With GGA-PBEsol, we obtain for Ta5WC6 in C2/m a formation energy per atom of -0.53 eV atom⁻¹.
Calculations on Mg2Bi in I4/mmm with LDA yield an average DOS within approximately ±0.2 eV of the Fermi level of 0.426 states/eV per atom, a Fermi-surface average of vF of 10.13 10⁵ m/s and an energy difference ΔE with respect to the P6/mmm phase of -89.60 meV atom⁻¹.
Calculations on SrZn2Sb2 in P-3m1 with GGA-PBEsol yield an a-axis length of 4.470 Å, a lattice parameter c of 7.607 Å, a mass per unit volume of 5.827 g cm⁻³, an average nearest-neighbor distance of 2.804 Å, a smallest first-neighbour distance of zinc of 2.680 Å and a longest Zn–neighbour distance in the first coordination sphere of 2.766 Å. As measured, it has a = 4.503, c = 7.721 Å (polycrystal).
Calculations on CuGeSb2S5 in P3m1 (under biaxial strain of +1% in the (0001) plane, other dimensions fixed) with rev-vdW-DF2 yield an average DOS within approximately ±0.2 eV of the Fermi level of 0.476 states/eV per atom, a strain energy per atom of 1.588 meV atom⁻¹ and an average of the two in-plane principal stresses (tension taken as positive) of 1.282 GPa.
With PET-MAD-S 1.6 (machine-learned potential), we obtain for Mo2CSi in R-3m a wavenumber of the lowest-lying optical phonon at the Brillouin zone centre (negative if imaginary) of 147.7 1/cm.
Calculations on Sc3AlN4 in P-43m with LDA yield a calculated bandgap energy of 2.45 eV.
With GGA-PBEsol, we obtain for MgZnO2 in Fmm2 (remark: without LO-TO splitting) a highest optical phonon frequency at Γ of 562 1/cm.
Calculations on ZrPt3Se5Te3 in P3m1 with rev-vdW-DF2 yield a mean atomic volume of 23.7 Å^3/atom.